barium monoferrite (space group P-31m, No. 162) by r²SCAN+U => maximum local magnetic moment 3.64 μB, magnetisation μ_0M 0.00 T, magnetic energy difference ΔE = E_other − E_FM (lowest-energy other order) -326.7 meV per magnetic atom [lab value: BaFe2O4 (gamma, stuffed tridymite, orthorhombic Cmc2_1, Cmc21): ordered moment 3.74 μB (for Fe, 300 K, neutron powder diffraction)]
Cu₃Ra₂O₄Br₂ (space group I4/mmm, No. 139) by DFT (r2SCAN) => maximum local magnetic moment 0.58 μB, magnetisation μ_0M 0.04 T, magnitude of the spin polarisation of the Fermi-level density of states 51 %, magnetic energy difference ΔE = E_other − E_FM (lowest-energy other order) -30 meV per magnetic atom